{"formula": "AuSbTe", "sg": "Pc, monoclinic", "xc": "HSE06 with spin-orbit coupling", "CB-edge spin splitting Δ_c from HSE06 [meV]": 40, "bandgap calculated using HSE06 with SOC [eV]": 0.53, "HSE06 spin splitting at the valence band maximum [meV]": 188, "direct–fundamental bandgap difference ΔE_g in HSE06 with SOC [eV]": 0.29, "valley splitting at the valence band maximum (HSE06) [meV]": 188}
{"formula": "cesium silver lead fluoride (CsAgPbF6)", "sg": "P312, trigonal", "xc": "HSE06 with spin-orbit coupling", "CB-edge spin splitting Δ_c from HSE06 [meV]": 0.000, "bandgap calculated using HSE06 with SOC [eV]": 2.99, "HSE06 spin splitting at the valence band maximum [meV]": 8, "HSE06 Rashba coefficient α_R at the CBM [eV Å]": 0.00, "direct–fundamental bandgap difference ΔE_g in HSE06 with SOC [eV]": 0.01, "valley splitting at the valence band maximum (HSE06) [meV]": 8}
{"formula": "LaBi2Te2I5", "sg": "P21/m, monoclinic", "xc": "HSE06 with spin-orbit coupling", "CB-edge spin splitting Δ_c from HSE06 [meV]": 0.000, "bandgap calculated using HSE06 with SOC [eV]": 0.05, "HSE06 spin splitting at the valence band maximum [meV]": 0.000, "linear spin-splitting coefficient at the conduction band minimum (HSE06) [eV Å]": 0.00, "HSE06 Rashba coefficient α_R at the VBM [eV Å]": 0.00, "direct–fundamental bandgap difference ΔE_g in HSE06 with SOC [eV]": 0.00}
{"formula": "PbBrF", "sg": "P4/nmm", "xc": "HSE06 with spin-orbit coupling", "CB-edge spin splitting Δ_c from HSE06 [meV]": 0.000, "bandgap calculated using HSE06 with SOC [eV]": 3.17, "HSE06 spin splitting at the valence band maximum [meV]": 0.000, "HSE06 Rashba coefficient α_R at the CBM [eV Å]": 0.00, "HSE06 Rashba coefficient α_R at the VBM [eV Å]": 0.00, "direct–fundamental bandgap difference ΔE_g in HSE06 with SOC [eV]": 0.00}
{"formula": "Bi4GeTe6S", "sg": "P-3m1, trigonal", "xc": "HSE06 with spin-orbit coupling", "CB-edge spin splitting Δ_c from HSE06 [meV]": 0.000, "bandgap calculated using HSE06 with SOC [eV]": 0.08, "HSE06 spin splitting at the valence band maximum [meV]": 0.000, "HSE06 Rashba coefficient α_R at the CBM [eV Å]": 0.00, "HSE06 Rashba coefficient α_R at the VBM [eV Å]": 0.00, "direct–fundamental bandgap difference ΔE_g in HSE06 with SOC [eV]": 0.02}
{"formula": "silver lead oxide (Ag2PbO2)", "sg": "C2/c, monoclinic", "xc": "HSE06 with spin-orbit coupling", "CB-edge spin splitting Δ_c from HSE06 [meV]": 0.000, "bandgap calculated using HSE06 with SOC [eV]": 2.17, "HSE06 spin splitting at the valence band maximum [meV]": 0.000, "HSE06 Rashba coefficient α_R at the CBM [eV Å]": 0.00, "HSE06 Rashba coefficient α_R at the VBM [eV Å]": 0.00, "direct–fundamental bandgap difference ΔE_g in HSE06 with SOC [eV]": 0.39}
{"formula": "RbZn4AsP2", "sg": "P4/mmm", "xc": "HSE06 with spin-orbit coupling", "CB-edge spin splitting Δ_c from HSE06 [meV]": 0.000, "bandgap calculated using HSE06 with SOC [eV]": 0.91, "HSE06 spin splitting at the valence band maximum [meV]": 0.000, "Δ_SO (HSE06+SOC) [eV]": 0.164, "HSE06 Rashba coefficient α_R at the CBM [eV Å]": 0.00, "HSE06 Rashba coefficient α_R at the VBM [eV Å]": 0.00}
{"formula": "berlinite-type GaPO4", "xc": "HSE06 with spin-orbit coupling", "CB-edge spin splitting Δ_c from HSE06 [meV]": 0.000, "bandgap calculated using HSE06 with SOC [eV]": 6.68, "HSE06 spin splitting at the valence band maximum [meV]": 1, "HSE06 Rashba coefficient α_R at the CBM [eV Å]": 0.00, "direct–fundamental bandgap difference ΔE_g in HSE06 with SOC [eV]": 0.11, "valley splitting at the valence band maximum (HSE06) [meV]": 1, "experiment": "band gap 7.1 eV"}
{"formula": "Ba2H2ICl", "sg": "P4mm, tetragonal", "xc": "HSE06 with spin-orbit coupling", "CB-edge spin splitting Δ_c from HSE06 [meV]": 0.000, "bandgap calculated using HSE06 with SOC [eV]": 4.16, "fraction of the valence-band-edge spin texture along a single axis (HSE06) [%]": 50, "HSE06 spin splitting at the valence band maximum [meV]": 29, "HSE06 Rashba coefficient α_R at the CBM [eV Å]": 0.01, "HSE06 Rashba coefficient α_R at the VBM [eV Å]": 0.23}
{"formula": "bismuth cadmium hafnium oxide (Bi2CdHfO6)", "sg": "Pc, monoclinic", "xc": "HSE06 with spin-orbit coupling", "CB-edge spin splitting Δ_c from HSE06 [meV]": 12, "HSE06 Rashba coefficient α_R at the CBM [eV Å]": 0.28, "single-axis share of the spin texture at the conduction band minimum in HSE06 [%]": 56, "overall weight of one spin axis in the CB-edge spin texture with the HSE06 hybrid functional [%]": 54}
{"formula": "AgBiP2S6", "sg": "P312", "xc": "HSE06 with spin-orbit coupling", "CB-edge spin splitting Δ_c from HSE06 [meV]": 539, "bandgap calculated using HSE06 with SOC [eV]": 2.06, "HSE06 spin splitting at the valence band maximum [meV]": 13, "direct–fundamental bandgap difference ΔE_g in HSE06 with SOC [eV]": 0.11, "valley splitting at the valence band maximum (HSE06) [meV]": 13, "experiment": "AgBiP2S6 (P-1): band gap 1.7 eV (powder, 295 K, diffuse reflectance)"}
{"formula": "RbZnSb", "sg": "P63/mmc", "xc": "HSE06 with spin-orbit coupling", "CB-edge spin splitting Δ_c from HSE06 [meV]": 0.000, "bandgap calculated using HSE06 with SOC [eV]": 0.92, "HSE06 spin splitting at the valence band maximum [meV]": 0.000, "HSE06 Rashba coefficient α_R at the CBM [eV Å]": 0.00, "HSE06 Rashba coefficient α_R at the VBM [eV Å]": 0.00, "direct–fundamental bandgap difference ΔE_g in HSE06 with SOC [eV]": 0.00}
{"formula": "barium platinum hydride (Ba2PtH4)", "sg": "P-6m2, hexagonal", "xc": "HSE06 with spin-orbit coupling", "CB-edge spin splitting Δ_c from HSE06 [meV]": 6, "bandgap calculated using HSE06 with SOC [eV]": 0.76, "fraction of the valence-band-edge spin texture along a single axis (HSE06) [%]": 99, "HSE06 spin splitting at the valence band maximum [meV]": 43, "HSE06 Rashba coefficient α_R at the VBM [eV Å]": 0.71, "direct–fundamental bandgap difference ΔE_g in HSE06 with SOC [eV]": 0.22}
{"formula": "ZnThTeO6", "sg": "P-31c, trigonal", "xc": "HSE06 with spin-orbit coupling", "CB-edge spin splitting Δ_c from HSE06 [meV]": 0.000, "bandgap calculated using HSE06 with SOC [eV]": 5.08, "HSE06 spin splitting at the valence band maximum [meV]": 0.000, "HSE06 Rashba coefficient α_R at the CBM [eV Å]": 0.00, "HSE06 Rashba coefficient α_R at the VBM [eV Å]": 0.00, "direct–fundamental bandgap difference ΔE_g in HSE06 with SOC [eV]": 0.00}
{"formula": "CsBiF4", "sg": "Pnma", "xc": "HSE06 with spin-orbit coupling", "CB-edge spin splitting Δ_c from HSE06 [meV]": 0.000, "bandgap calculated using HSE06 with SOC [eV]": 5.43, "HSE06 spin splitting at the valence band maximum [meV]": 0.000, "HSE06 Rashba coefficient α_R at the CBM [eV Å]": 0.00, "HSE06 Rashba coefficient α_R at the VBM [eV Å]": 0.00, "direct–fundamental bandgap difference ΔE_g in HSE06 with SOC [eV]": 0.14}
{"formula": "Sb2Te3", "sg": "C2/m, monoclinic", "xc": "HSE06 with spin-orbit coupling", "CB-edge spin splitting Δ_c from HSE06 [meV]": 0.000, "bandgap calculated using HSE06 with SOC [eV]": 0.20, "HSE06 spin splitting at the valence band maximum [meV]": 0.000, "HSE06 Rashba coefficient α_R at the CBM [eV Å]": 0.00, "HSE06 Rashba coefficient α_R at the VBM [eV Å]": 0.00, "direct–fundamental bandgap difference ΔE_g in HSE06 with SOC [eV]": 0.30, "experiment": "Sb2Te3 (tetradymite, R-3m): band gap 0.3 eV (298 K)"}